r²SCAN gives KLaPdO3 (C2/m) a cell volume per atom of 16 Å3/atom. In experiments on it, the volume is 15.97 Å³/atom (294 K, diffraction).

optB86b-vdW predicts that PbHgF4 (Fddd) has a cell volume per atom of 16 Å3/atom.

HSE06+D3 predicts that AgCuF6 (R-3) has a cell volume per atom of 12 Å3/atom.

PBE predicts that TaMo2N3 (Pmn21) has a cell volume per atom of 10 Å3/atom.

r²SCAN gives WCrSi (Cmcm) a cell volume per atom of 13 Å3/atom.

r²SCAN gives LaMg (Fd-3m) a cell volume per atom of 30 Å3/atom. Experiment gives LaMg (Pm-3m) a volume of 31.05 Å³/atom (diffraction).

r²SCAN+rVV10 gives InAl2Sb3 (Imm2) a cell volume per atom of 31 Å3/atom.

r²SCAN predicts that CsCl-type SmTl has a cell volume per atom of 28 Å3/atom. Experimentally, SmTl (Pm-3m) has a volume of 28.09 Å³/atom (diffraction).

r²SCAN predicts that V3Os5Si (P-6) has a cell volume per atom of 14 Å3/atom.

r²SCAN predicts that AuCrTe2 (R-3m) has a cell volume per atom of 28 Å3/atom.

r²SCAN gives monoclinic Rb2KScF6 a cell volume per atom of 18 Å3/atom. Measurements on Rb2KScF6 (P21/c) find a volume of 18.16 Å³/atom (150 K, diffraction).

r²SCAN+D4 gives SBr2 (I-42d) a cell volume per atom of 31 Å3/atom.

r²SCAN+D4 predicts that AsN3S12Cl4 (Cm) has a cell volume per atom of 27 Å3/atom.

r²SCAN+rVV10 gives LaCrS3 (Pnma) a cell volume per atom of 20 Å3/atom.

r²SCAN gives scheelite-type AgIO4 a cell volume per atom of 14 Å3/atom. In the lab, it shows a volume of 14.51 Å³/atom (diffraction).

r²SCAN predicts that GdTiTeI5 (P1) has a cell volume per atom of 41 Å3/atom.

r²SCAN predicts that K2WO4 (C2/m) has a cell volume per atom of 18 Å3/atom. In experiments on it, the volume is 18.36 Å³/atom (diffraction).

r²SCAN+U predicts that Mn2V3O5 (Immm) has a cell volume per atom of 10 Å3/atom.

optB86b-vdW gives Ba2PbBi3Sb2 (Cmmm) a cell volume per atom of 32 Å3/atom.

r²SCAN+rVV10 predicts that K2TiBr6 (P2_1/c) has a cell volume per atom of 30 Å3/atom.

r²SCAN predicts that Cs2U2O7 (C2/m) has a cell volume per atom of 20 Å3/atom.

r²SCAN+rVV10 gives HPO3 (P2_12_12_1) a cell volume per atom of 11 Å3/atom.

r²SCAN+U gives Li4CoFe3O8 (Pm) a cell volume per atom of 11 Å3/atom.

r²SCAN+rVV10 gives TlScZrS6 (C2/m) a cell volume per atom of 22 Å3/atom.

PBE gives La3Ru (Pnma) a cell volume per atom of 31 Å3/atom.

r²SCAN predicts that hexagonal CoNiP (P-62m) has a cell volume per atom of 11 Å3/atom.

PBE gives MgNb2B5 (Cmcm) a cell volume per atom of 10 Å3/atom.

r²SCAN predicts that Mn6Ir2Au2Al (I4/mmm) has a cell volume per atom of 15 Å3/atom.

r²SCAN predicts that Ba4CoZnAs4 (P-1) has a cell volume per atom of 30 Å3/atom.

r²SCAN+U gives SrAcTi2O6 (Fm-3m) a cell volume per atom of 12 Å3/atom.

HSEsol predicts that Lu2O2IF (Cmcm) has a cell volume per atom of 20 Å3/atom.

HSE06 gives BaCaAl4O8 (Imm2) a cell volume per atom of 13 Å3/atom.